Simulation summary

Crystal	Space group	Case	Functional	Remark	Result	measured
trigonal ordered Cd$_{0.5}$Zn$_{0.5}$S$_{0.5}$Se$_{0.5}$	P3m1	-2.4% biaxial strain in the (0001) plane, other dimensions held	PET-MAD-S 1.6 (machine-learned potential)	-	energy difference ΔE with respect to the unstrained lattice 12.13 meV atom⁻¹; half-trace of the in-plane stress tensor (compression negative) -3.530 GPa	-
cubic beryllium zinc sulfide (BeZn$_{3}$S$_{4}$)	P$\bar{4}$3m	-	PET-OMat-S (machine-learned potential)	-	Hill-averaged shear modulus G$_{H}$ 39.40 GPa; polycrystalline Young's modulus (Hill) 100.4 GPa; second-order elastic constant C$_{11}$ 108.7 GPa; second-order elastic constant C$_{12}$ 56.89 GPa; second-order elastic constant C$_{44}$ 52.19 GPa; Poisson's ratio ν$_{H}$ in the Hill approximation 0.274	-
half-Heusler ErPtBi	-	on the lattice of ErPtSb	WC	-	magnetization M 0.91 Bohr magnetons per atom	-
Cs2KRbAu4Se4	Imm2	+2% uniaxial strain along [100], other dimensions held	HSE06 hybrid DFT	-	theoretical minimum direct energy gap 2.890 eV	-
hexagonal Hf$_{2}$N$_{2}$Se	P6$_{3}$/mmc	+1.5% biaxial strain in the (0001) plane, other dimensions held	DFT (PBEsol)	-	frequency of the lowest Γ-point optical mode (negative values denote imaginary frequencies) 50.00 1/cm	-
tetragonal magnesium indium selenide (MgIn$_{2}$Se$_{4}$)	I$\bar{4}$2m	-0.8% biaxial strain in the (110) plane	PET-MAD-S 1.6 (machine-learned potential)	-	volume 28.3 Å³ per atom	-
Cu2TeCl6	R-3	-	r²SCAN+D3(BJ)	-	volume 23.7 Å³ per atom	-
rhombohedral Zr-V-Ga compound Zr$_{2}$VGa$_{3}$	R$\bar{3}$m	-	HSE06 hybrid DFT	-	second-order elastic constant C$_{13}$ 66.35 GPa; second-order elastic constant C$_{33}$ 253.2 GPa; second-order elastic constant C$_{44}$ 100.7 GPa; maximum site-projected spin moment 1.961 μ_B; Poisson's ratio ν$_{H}$ in the Hill approximation 0.196; longitudinal wave velocity of the polycrystalline aggregate 5.857 km s⁻¹	-
hexagonal yttrium gold germanide (YAuGe)	P6$_{3}$mc	-	HSE06 hybrid DFT	-	electronic density of states near the Fermi level (within about 0.2 eV) 0.181 states/eV per atom	-
vacancy-ordered double perovskite Rb2SnCl6	Fm-3m	+1% uniaxial strain along [001]	G0W0+BSE	-	electron–hole binding energy of the lowest direct excitonic state 1.368 eV; index of refraction at 589 nm (excitons included) 1.696	unstrained Rb2SnCl6 (Fm-3m): refractive index 1.658 (at 589 nm)
tetragonal Sc-Pt-Pd compound ScPtPd$_{2}$	P4/mmm	at 15 GPa	r2SCAN meta-GGA	-	lattice constant a 3.893 Å; c-axis length 3.860 Å; volumetric mass density 12.85 g/cm3; mean NN distance 2.741 Å; shortest center-to-vertex distance in the Sc coordination polyhedron 2.741 Å; longest Sc bond length in the first coordination shell 2.753 Å	-
tetragonal La-Zn-Al compound LaZn$_{3}$Al	I4mm	-	r2SCAN meta-GGA	-	frequency of the lowest Γ-point optical mode (negative values denote imaginary frequencies) 69.48 1/cm	-
ScBiS2	C2/c	-2.4% uniaxial strain along [010]	DFT-LDA	doubtful	energy difference ΔE with respect to the unstrained lattice 3.122 meV atom⁻¹	-
orthorhombic Li$_{4}$CuNBrCl	Imm2	+1% biaxial strain in the (010) plane	DFT (PBEsol)	-	volume 16.3 Å³ per atom	-
TaNb3Ru6	Amm2	-	DFT (PBEsol)	-	longitudinal wave velocity of the polycrystalline aggregate 5.455 km s⁻¹; isotropic aggregate V$_{S}$ 2.477 km s⁻¹; Debye temperature (elastic) 334.7 K	-
La2Ni3Sn	P-6m2	-	DFT (PBEsol)	-	ab-plane ρ × λ 14.61 10⁻¹⁶ Ω m²; ρ$_{0}$ × λ (∥ c) 28.91 10⁻¹⁶ Ω m²; Poisson's ratio ν$_{H}$ in the Hill approximation 0.409; longitudinal wave velocity of the polycrystalline aggregate 3.788 km s⁻¹; isotropic aggregate V$_{S}$ 1.486 km s⁻¹; Debye temperature (elastic) 181.9 K	-
Na2Sc2SeTe3	C2	-	DFT (PBEsol)	-	formation enthalpy -1.04 eV/atom	-
tetragonal ordered Mg$_{0.4}$Zn$_{0.6}$O	I$\bar{4}$m2	-	DFT (PBEsol)	-	relative permittivity ε$_{r}$ (electronic contribution, averaged over directions) 4.114; average lattice thermal conductivity at 300 K 27.33 W/m·K; in-plane (⊥ c) lattice thermal conductivity at 300 K 31.73 W/m·K; Tr(κ$_{L}$)/3 at 300 K with zero isotopic mass variance 29.27 W/m·K; long-wavelength refractive index n$_{∞}$ averaged over polarisation directions 2.028	-
K2NiF4-type Sr$_{2}$MnO$_{4}$	-	+2.4% biaxial strain in the (100) plane	SevenNet-l3i5 (machine-learned potential)	not the ground state	volume 13.8 Å³ per atom	unstrained Sr2MnO4 (I4/mmm): volume 12.80 Å³/atom (diffraction)
trigonal vanadium tantalum niobium carbide (VTaNbC$_{3}$)	P$\bar{3}$m1	-	DFT-LDA	-	electronic density of states near the Fermi level (within about 0.4 eV) 0.403 states/eV per atom	-
tetragonal ordered Zr$_{0.25}$Ti$_{0.75}$N	I4/mmm	-	r2SCAN meta-GGA	-	electronic density of states near the Fermi level (within about 0.2 eV) 0.415 states/eV per atom	-
triclinic ordered CsNbTe$_{0.5}$S$_{0.5}$Se$_{2}$	P1	-	DFT (PBEsol)	-	formation enthalpy -0.88 eV/atom	-
trigonal InGe$_{2}$Te$_{3}$	P$\bar{3}$m1	-	PET-MAD-S 1.6 (machine-learned potential)	-	Hill-averaged shear modulus G$_{H}$ 27.74 GPa; polycrystalline Young's modulus (Hill) 68.80 GPa; second-order elastic constant C$_{11}$ 81.93 GPa; second-order elastic constant C$_{12}$ 20.94 GPa; second-order elastic constant C$_{13}$ 30.95 GPa; second-order elastic constant C$_{33}$ 67.64 GPa	-
monoclinic Cu-Sn compound Cu$_{5}$Sn	P2/m	-	HSE06 hybrid DFT	-	theoretical bandgap energy 0.00 eV	Cu5Sn (phase not stated): band gap 0 eV (metallic, no gap)
tetragonal B$_{4}$P$_{2}$AsSb	P$\bar{4}$m2	-	DFT (PBEsol)	-	directional harmonic mean hole mass ⟨1/m$_{h}$*⟩⁻¹ 0.249 m₀; Hill-averaged shear modulus G$_{H}$ 125.3 GPa; polycrystalline Young's modulus (Hill) 291.0 GPa; second-order elastic constant C$_{11}$ 328.8 GPa; second-order elastic constant C$_{12}$ 25.03 GPa	-
orthorhombic LiC$_{2}$N$_{3}$	Cmcm	-	HSE06+D3	without LO-TO splitting	highest Γ-point phonon frequency 2448 1/cm	-
rhombohedral ordered Ge$_{0.625}$Si$_{0.375}$	R3m	-1.2% uniaxial strain along [11-20]	HSEsol	-	volume 21.1 Å³ per atom	-
orthorhombic ordered SrMg$_{0.5}$Zn$_{0.5}$	Cmmm	-	PET-MAD-S 1.6 (machine-learned potential)	-	volume 32.9 Å³ per atom	-
NaBrCl2	P63/mmc	-	PBEsol+D4	-	theoretical minimum direct energy gap 1.880 eV	-
tetragonal ordered Ge$_{0.5}$Si$_{0.5}$O$_{2}$	I4$_{1}$md	+1% uniaxial strain along [110]	HSE06 hybrid DFT	-	theoretical bandgap energy 5.26 eV	-
GeSi2	Imma	+0.5% uniaxial strain along [010]	TASK	-	theoretical bandgap energy 0.89 eV	-
cubic calcium zirconium lead oxide (Ca$_{4}$Zr$_{3}$PbO$_{12}$)	Im$\bar{3}$m	-	WC	-	volume 13.9 Å³ per atom	-